Calculated properties

formula, space group, system, functional, remark, result, measured
monoclinic hafnium titanium vanadium oxide (Hf2TiVO8), "C2/m, No. 12", "(001) biaxial strain, ε = -0.8%", PET-OMat-S (machine-learned potential), -, strain-induced change in total energy 1.380 meV per atom; mean in-plane stress σ∥ (positive = tensile) -2.401 GPa, -
tetragonal Ag4AsI, "I4/mmm, No. 139", -, PBE, -, calculated energy gap 0.00 eV, -
tetragonal strontium titanium niobium oxide (Sr2TiNbO6), "P4/mmm, No. 123", -, LDA, -, lowest q = 0 optical phonon frequency ν_opt (minus sign if imaginary) -93.50 cm⁻¹, -
Ga3Al3N2P4, Cm, -0.8% biaxial strain in the (010) plane, SevenNet-0+D3(BJ) (machine-learned potential), -, cell volume per atom 17.1 A^3/atom, -
tetragonal scandium yttrium aluminum nitride (ScYAl2N4), "P-42m, No. 111", -, PBEsol, -, lowest q = 0 optical phonon frequency ν_opt (minus sign if imaginary) 168.8 cm⁻¹; mean clamped-ion dielectric constant 6.239; directionally averaged long-wavelength refractive index 2.498, -
B2NP, Cm, -, LDA, -, calculated energy gap 0.00 eV, -
rhombohedral SnZn2SiO6, "R3, No. 146", -, MACE-MPA-0 (machine-learned potential), -, lowest q = 0 optical phonon frequency ν_opt (minus sign if imaginary) 95.26 cm⁻¹, -
tetragonal intermetallic Gd2Ag3Cd8, "I-42m, No. 121", -, PBE+U, -, lattice constant a 10.65 angstrom; lattice parameter c 10.69 angstrom, -
wurtzite AlP, P63mc, at 1.5 GPa, MACE-MPA-0 (machine-learned potential), -, cell volume per atom 20.5 A^3/atom, -
MnFeCo3Ni3, P4mm, -, rSCAN, -, D(E) averaged from about 0.2 eV below to about 0.2 eV above EF 0.689 states/eV per atom; spin polarisation in the vicinity of the Fermi level -54.43 %; largest single-site spin moment (m_max) 3.579 μB, -
hexagonal InB3N2P2, "P-6m2, No. 187", -, LDA, -, cell volume per atom 14.4 A^3/atom, -
monoclinic Sn2SiC, "Cm, No. 8", -, LDA, -, cell volume per atom 20.7 A^3/atom, -
lonsdaleite (C), P63/mmc, -, HSE06@PBE, -, calculated direct band gap 6.257 eV, "C (diamond, Fd-3m): smallest direct gap = 7.12 eV (natural diamond, onset of direct absorption, optical absorption)"
palladium (Pd), -, -, LAK, -, D(E) averaged from about 0.2 eV below to about 0.2 eV above EF 2.183 states/eV per atom; ⟨vF⟩ 2.607 10⁵ m/s; G_VRH 25.42 GPa; modulus of elasticity (Hill average) 71.62 GPa; c11 144.0 GPa; c12 124.5 GPa, "shear modulus = 44 GPa (fcc), Young's modulus = 112 GPa, C11 = 234.1 GPa (0 K, adiabatic), C12 = 176 GPa (cubic, single crystal)"
zinc-blende gallium nitride, -, -, PBE, without LO-TO splitting, ω_max(Γ) 517 cm⁻¹, highest zone-centre phonon = 552 cm⁻¹
hexagonal intermetallic Fe7Ni, "P-6m2, No. 187", -2% [0001] uniaxial strain, PET-OMat-S (machine-learned potential), -, "strain-induced change in total energy 4.787 meV per atom; uniaxial stress (+ tensile, − compressive) -7.530 GPa", -